First-principles data

r2SCAN+D3(BJ) predicts that rock-salt ZnS (space group Fm-3m) has a volume of 15.9 Å³/atom. Measurements on ZnS (16-layer polytype, P63mc) find a volume of 19.78 Å³/atom (diffraction).
DFT-PBEsol gives VWN2 (space group Imm2, orthorhombic) a volume of 9.3 Å³/atom.
DFT-PBEsol gives TaVO5 (space group I4mm, tetragonal) (at 4 GPa) a volume of 16.5 Å³/atom. Measurements on TaVO5 (Pnma) at ambient pressure find a volume of 16.19 Å³/atom (diffraction).
PET-OMAD-S (machine-learned potential) predicts that Sb2PAs (space group P-4m2, tetragonal) has a volume of 28.4 Å³/atom.
DFT-PBEsol predicts that GaAl2PAs2 (space group P3m1, trigonal) (at 6 GPa) has a volume of 20.5 Å³/atom.
DFT-PBE gives K4SbTaO6 (space group P3, trigonal) a volume of 17.9 Å³/atom.
EAM (force field) predicts that Fe7Co (space group Im-3m, cubic) (-1.2% biaxial strain in the (001) plane) has a volume of 11.5 Å³/atom.
DFT-PBEsol gives Ca2H3PO6 (space group P-62m) (+1.2% uniaxial strain along [0001]) a volume of 10.3 Å³/atom.
DFT (LDA) gives MnTa2Fe (space group P4/mmm, tetragonal) a volume of 13.5 Å³/atom.
PET-OMat-S+D3(BJ) (machine-learned potential) gives Zr2Br5Cl3 (space group P1, triclinic) (-2.4% biaxial strain in the (010) plane) a volume of 29.7 Å³/atom.
DFT (LDA) predicts that Hg2SeTe (space group P3m1, trigonal) has a volume of 30.6 Å³/atom.
MACE-MPA-0 (machine-learned potential) predicts that In2ScGa2AlN6 (space group Cm, monoclinic) has a volume of 13.3 Å³/atom.
SevenNet-l3i5 (machine-learned potential) gives WMo2C3 (space group P-6m2, hexagonal) a volume of 10.5 Å³/atom.
PBE+SOC gives Li2F (space group P-3m1, trigonal) a volume of 12.2 Å³/atom.
DFT-PBE gives Ru2NiAl3 (space group Pmmm, orthorhombic) (+0.75% uniaxial strain along [100]) a volume of 13.1 Å³/atom.
PBE+U gives MnAsO4F (space group Pnma) a volume of 13.1 Å³/atom.
MACE-MPA-0 (machine-learned potential) gives K2NiF4-type Ba2RuO4 (space group I4/mmm, tetragonal) (+2% uniaxial strain along [100]) a volume of 16.0 Å³/atom.
DFT-PBE predicts that cobalt (space group Im-3m, cubic) has a volume of 11.0 Å³/atom. When Co (Fm-3m) is measured, the volume is 11.13 Å³/atom (diffraction).
PBE+D3 gives Sn2S3Se (space group Cm, monoclinic) (-1.5% biaxial strain in the (100) plane) a volume of 23.8 Å³/atom.
PET-OMAD-S (machine-learned potential) gives Y2Ru3Ni (space group R-3m, rhombohedral) a volume of 16.6 Å³/atom.
DFT (LDA) gives spinel V2AlO4 (space group Fd-3m, cubic) a volume of 9.3 Å³/atom. As measured, V2AlO4 (Fd-3m) has a volume of 9.82 Å³/atom (diffraction).
MACE-MPA-0 (machine-learned potential) predicts that TiMoRu2 (space group P4/mmm, tetragonal) has a volume of 14.5 Å³/atom.
DFT-PBEsol gives Ta5TiC6 (space group C2/m, monoclinic) (+1.5% biaxial strain in the (001) plane) a volume of 11.0 Å³/atom.
PET-OMAD-S (machine-learned potential) predicts that In5BN6 (space group P3m1) has a volume of 14.0 Å³/atom.